Computed values

Task: estimate the SCAN result for Cd substituting for Mg (next to 1 S and 3 Se) in Mg3SSeTe (P3m1) (1 in 12) (remark: doubtful: it includes the strain energy of another functional's geometry).
Answer: energy of substitution 1.55 eV

Q: What does PBEsol+D3(BJ) give for the Cd_In defect (site 2 of 4) in monoclinic ordered In0.5Ga0.375Al0.125N (Cm, no. 8) (substituted fraction x = 1/8) (remark: doubtful)?
A: The total spin magnetic moment of the cell is 0.000 μ_B and the largest local spin magnetic moment μ_spin is 0.000 μ_B.

Task: estimate the DFT-PBEsol result for the V_O^0 defect in rhombohedral scandium aluminate (R3c, no. 161) (40-site supercell).
Answer: avg. 1NN radial relaxation around the defect (+ outward, − inward) -0.012 angstrom and largest displacement magnitude among host-lattice atoms 0.047 angstrom

Q: What does DFT-PBEsol give for a slab cut parallel to the (111) plane of CuNi3 (t ≈ 8 Å, outermost Cu atoms replaced with Co)?
A: The vacuum work function is 5.24 eV.

Task: estimate the rSCAN result for the Bi_Sr defect in cubic strontium titanate (Pm-3m, no. 221) (substituted fraction x = 1/8).
Answer: theoretical largest Eg near the Fermi energy 2.451 eV and theoretical occupied-unoccupied gap 0.000 eV
When undoped SrTiO3 (Pm-3m) is measured, the band gap is 3.2 eV (powder, photoelectrochemical photocurrent spectrum).

Q: What does DFT-PBEsol give for the Cu_Ni defect (next to 4 Pt and 6 Si) in monoclinic ordered PtNiGe0.75Si1.25 (Pm, no. 6) (substituted fraction x = 1/8)?
A: The lattice parameter a is 5.393 angstrom, the b-axis length is 3.515 angstrom, the c is 11.79 angstrom, the ⟨dNN⟩ (dopant site, 10-fold coordination) is 2.593 angstrom and the relative variation of the volume per atom is 0.670 %.

Task: estimate the PET-OMat-S+D3(BJ) (machine-learned potential) result for the S_Te^0 defect in trigonal ordered AlTe0.25Se0.25S0.5 (P3m1, no. 156) (pure-element reservoirs, 72-atom supercell).
Answer: formation enthalpy -1.78 eV

Q: What does DFT-PBE give for a (001)-oriented rock-salt titanium carbide surface (Fm-3m, no. 225) (slab thickness = 8.7 Å)?
A: The vacuum work function is 4.44 eV.
When the (001) surface of TiC (Fm-3m) is measured, the work function is 3.8 eV ((001) face, experiment quoted from Oshima et al.).

Q: What does DFT (LDA) give for TaAsP (Cm)?
A: The density of states within about 0.4 eV of the Fermi energy is 0.120 states/eV per atom.

Q: What does r²SCAN+rVV10 give for tetragonal Re3MoO12 (P4/mmm, no. 123)?
A: The density of states within about 0.4 eV of the Fermi energy is 0.209 states/eV per atom.

Q: What does HSEsol give for the (010) surface of YScN2 (C2/m) (5.0 Å film) (remark: doubtful: the step to a band edge, which was taken from another method's bands, may not hold here)?
A: The E_vac − E_CBM is 2.49 eV.

Q: What does DFT-PBEsol give for Ga substituting for Cd in RbYCdN2 (Pmm2) (1 in 6)?
A: The lattice parameter a is 4.159 angstrom, the b-axis length is 4.162 angstrom, the c is 6.656 angstrom, the ⟨dNN⟩ (dopant site, 4-fold coordination) is 2.056 angstrom and the relative variation of the volume per atom is 0.608 %.